Computed values

Sc9Y3Ge4 (P4mm) by r²SCAN -> density 4.31 g/cm³, energy above competing phases 62 meV/atom, cohesive energy 4.58 eV/atom, states at Fermi level 0.92 per eV per atom
NbBa2TlO6 (R-3) by HSE -> theoretical least direct gap 3.97 eV, density 7.50 g/cm³, energy above competing phases -26 meV/atom
CrNa2N2 (Ibam) by r²SCAN -> theoretical least direct gap 0.86 eV
Cs2TeSe4 (Cmcm) by r²SCAN -> density 4.60 g/cm³, energy above competing phases -5 meV/atom, cohesive energy 2.73 eV/atom
Ru2NaGe2 (I4/mmm) by r²SCAN (remark: the magnetic order is undecided) -> largest atomic moment 0.26 μB, magnetisation 0.00 T, size of the spin polarisation at Fermi level 0.0 %, lead of parallel spins over the best other order -1 meV per magnetic atom
RuSr2LiO6 (I4/m) by GGA-PBE -> largest atomic moment 0.39 μB, magnetisation 0.08 T, size of the spin polarisation at Fermi level 64 %, lead of parallel spins over the best other order 4 meV per magnetic atom
huntite-type LuAl3B4O12 by r²SCAN -> formation energy -3.1 eV per atom
PtUGe (R3m) by r²SCAN -> density 12.42 g/cm³, energy above competing phases 185 meV/atom, cohesive energy 5.69 eV/atom, states at Fermi level 0.77 per eV per atom
AgAs2O6 (C2/m), bands: r2scan by r²SCAN -> width W of the frontier d bands 1.27 eV, strongest hopping in the frontier d bands 0.144 eV, spread of the frontier d orbitals' levels 0.00 eV
Al3CoSc3Si2 (P-62m) by r²SCAN -> volume 16 Å³ per atom
Cu3ICl2 (I-4m2) by r2SCAN+rVV10 -> bulk modulus 54 GPa
AuAgS (Pbcm) by r2SCAN+rVV10 -> formation energy -0.1 eV per atom
Sn2MnTe3 (P4/nmm) by r2SCAN+rVV10 -> theoretical band gap 0.0 eV
CaLaO4N (Cm) by HSE -> theoretical band gap 3.6 eV
BaLi2 (I4_1/amd) by r²SCAN -> formation energy 0.1 eV per atom
HB3O5 (P21/c) by G0W0 from r2SCAN -> theoretical least direct gap by G0W0 with spin-orbit coupling 10.51 eV, theoretical excess of the least direct gap over the band gap by G0W0 with spin-orbit coupling 0.00 eV
BaSbO2Cl (Cmcm) by rev-vdW-DF2 -> density 5.20 g/cm³, energy above competing phases -63 meV/atom
Mo2PbCs2O8 (P-3m1) by r²SCAN -> volume 21 Å³ per atom [lab value: Mo2PbCs2O8 (C2/m): volume = 19.26 Å³/atom (296 K, diffraction)]
AgBS3 (P2_1/c) by DD-r2SCANH with spin-orbit coupling -> theoretical band gap 2.8 eV
EuLiCl3 (R3c) by the Hubbard-I limit (on PBEsol, with multiplets scaled to measurement) -> f ion's valence in the Hubbard-I limit 2
Ni5CuGa2 (R-3m) by r²SCAN -> volume 11 Å³ per atom
TlLiO2 (P3m1) by r²SCAN -> theoretical band gap 1.3 eV
ZnIr2V (Fm-3m) by GGA-PBE -> theoretical band gap 0.0 eV
GaCuSi2As4 (Pmn2_1), ISPIN = 1 by r²SCAN -> volume 21 Å³ per atom